MgGeO3 [C2/m, #12], (001) in-plane biaxial strain of +2% by PBE0@PBE → calculated band gap 5.22 eV; vs expt.: unstrained MgGeO3 (Pbca): optical gap 5.68 eV (polycrystal, 295 K, diffuse reflectance)
Na3VO4 [I-42m, #121], (001) in-plane biaxial strain of +0.8% by PBE → strain-induced change in total energy 0.303 meV per atom, mean in-plane stress σ∥ (positive = tensile) 0.403 GPa